HSEsol gives TiGeO4 (space group P21/c) a computed direct band gap of 3.095 eV.

GW (G0W0 from PBE) predicts that trigonal Ge3Si5 (space group P3m1) (-3% biaxial strain in the (0001) plane) has a computed direct band gap of 1.429 eV.

DFT (LDA) predicts that willemite-II Si3N4 (+2% uniaxial strain along [001]) has a computed direct band gap of 4.037 eV. Measurements on unstrained Si3N4 (γ, spinel, Fd-3m) find a band gap of 5.05 eV (direct).

revPBE predicts that trigonal Sr3SiS (space group P3m1) has a computed direct band gap of 0.665 eV.

PBE0@PBE gives orthorhombic Al4P2AsSb (space group Pmm2) (+1.5% uniaxial strain along [100], other dimensions held) a computed direct band gap of 2.089 eV.

DFT (LDA) gives cubic Hg3PO4Cl (space group P2_13) a computed direct band gap of 2.508 eV.

DFT-HSE06 predicts that a 2D sheet of PtSnS4 (on the lattice of SnPtSe4) has a computed direct band gap of 2.553 eV.

DFT-r2SCAN gives triclinic SnCdSiGeO7 (space group P1) (+2.4% uniaxial strain along [010], other dimensions held) a computed direct band gap of 2.997 eV.

DFT-PBE predicts that paraelectric NbLiO3 (at 4.5 GPa) has a computed direct band gap of 2.734 eV. As measured, NbLiO3 (R3c) at ambient pressure has a smallest direct gap of 4.0 eV (single crystal, 298 K, direct transition).

HSE06@PBE predicts that Ge3N4 (space group P31c) (-0.8% biaxial strain in the (0001) plane) has a computed direct band gap of 3.915 eV.

DFT-PBEsol gives tetragonal WMgO4 (space group I4_1/amd) a computed direct band gap of 4.364 eV. As measured, WMgO4 (wolframite, P2/c) has a band gap of 4.06 eV (direct, optical absorption).

HSE06@PBE predicts that zinc blende SiC (-1% uniaxial strain along [001]) has a computed direct band gap of 5.737 eV. In experiments on unstrained SiC (cubic, F-43m), the smallest direct gap is 6.0 eV (300 K).

DFT-PBE gives rhombohedral LaRbS2 (space group R-3m) a computed direct band gap of 2.814 eV.

GLLB-SC gives SnGe4Te5 (space group Cm) (+1.2% uniaxial strain along [100]) a computed direct band gap of 0.612 eV.

GW (G0W0 from PBE) predicts that 2H-NbLiS2 has a computed direct band gap of 1.965 eV.

DFT-PBEsol predicts that β-V2Zn2O7 (on the lattice of Zn2As2O7) has a computed direct band gap of 2.414 eV.

DFT-r2SCAN gives monoclinic Zr2TiHfS8 (space group C2/m) a computed direct band gap of 0.406 eV.

GW (G0W0 from PBE) gives rhombohedral AlInO3 (space group R32) a computed direct band gap of 4.591 eV.

HSE06@PBE predicts that rhombohedral GaInS3 (space group R3c) (+3% shear strain between [11-20] and [1-100]) (remark: doubtful: the step to a band edge, which was taken from another method's bands, may not hold here) has a computed direct band gap of 1.064 eV. As measured, unstrained GaInS3 (P61) has a band gap of 2.73 eV (imaging spectroscopic ellipsometry).

HSE06@PBE predicts that orthorhombic MgSiN2 (+1% uniaxial strain along [100]) has a computed direct band gap of 5.899 eV. As measured, MgSiN2 (Pna21) has a smallest direct gap of 6.35 eV (film, optical transmittance).

PBE0 predicts that zinc blende InN has a computed direct band gap of 1.037 eV. Experimentally, InN (F-43m) has a band gap of 0.61 eV (zincblende, direct).

vdW-DF-cx predicts that a 2D sheet of GaSBr (+1% biaxial strain in its plane) has a computed direct band gap of 1.546 eV.

PBE+D3 predicts that CdZn3O4 (space group Pm) (+1% uniaxial strain along [010]) has a computed direct band gap of 0.348 eV. Experimentally, CdZn3O4 (alloy, P63mc) has a band gap of 2.46 eV (film, near-band-edge luminescence).

DFT (LDA) predicts that LiAuF6 (space group R-3) (-1.6% biaxial strain in the (0001) plane) has a computed direct band gap of 2.091 eV.